First-principles data

| Formula | Symmetry | Case | Theory | Remark | Result | measured |
|---|---|---|---|---|---|---|
| GaInS3 | Cmc21 | - | MACE-MPA-0+D3(BJ) (machine-learned potential) | - | V/N 22.0 Å3/atom | - |
| MgPd2Al | P4/mmm, tetragonal | - | hybrid DFT (HSE06) | - | N(E) within ~0.4 eV of EF 0.311 states/eV per atom; max. Γ phonon freq. (computed cell) 300.9 1/cm | - |
| TmZn2 | Imma, orthorhombic | - | HSEsol | doubtful | V/N 19.0 Å3/atom | volume = 19.50 Å³/atom (diffraction) |
| ErOF | P4/nmm, tetragonal | - | HSE12s | - | total magnetic moment per atom 1.00 Bohr magnetons per atom | - |
| Cd5ZnSeS3Te2 | Cm, monoclinic | -3% biaxial strain in the (010) plane | DFT-PBEsol | - | frequency of the lowest Γ-point optical mode (negative values denote imaginary frequencies) 29.33 1/cm | - |
| Zn2Cd3SSe4 | Imm2, orthorhombic | +1.5% biaxial strain in the (001) plane, other dimensions held | DFT (r2SCAN) | - | frequency of the lowest Γ-point optical mode (negative values denote imaginary frequencies) 39.93 1/cm | - |
| Cd3Nb2O8 | C2/m, monoclinic | - | DFT (r2SCAN) | - | frequency of the lowest Γ-point optical mode (negative values denote imaginary frequencies) 54.57 1/cm; mean electronic dielectric constant ε∞ 3.931; directionally averaged long-wavelength refractive index 1.983 | - |
| ScTaO4 | I-4m2 | - | DFT (r2SCAN) | - | lattice parameter along the a axis 3.933 Å; lattice parameter c 10.28 Å; ρ_calc 6.057 g/cm3; ⟨dNN⟩ 1.994 Å; minimum distance from Sc to its nearest neighbors 2.054 Å; longest Sc–X distance (X = first-shell neighbor) 2.245 Å | - |
| RbLiTeF6 | P312, trigonal | - | PBEsol+D3 | - | bulk modulus B0 32 GPa | - |
| Mn2SiSe4 | Cmmm, orthorhombic | - | HISS | - | V/N 22.0 Å3/atom | - |
| CdZnSeTe | R3m | - | PET-OMAD-S (machine-learned potential) | - | C44 15.30 GPa; Poisson's ratio from the Hill-averaged bulk and shear moduli 0.335; polycrystalline P-wave velocity 3.606 km s⁻¹; speed of sound (shear waves, polycrystal) 1.795 km s⁻¹; elastic Debye temperature θD 197.4 K | - |
| Mo3Ru4Al | Cmmm, orthorhombic | - | SOGGA | - | V/N 13.9 Å3/atom | - |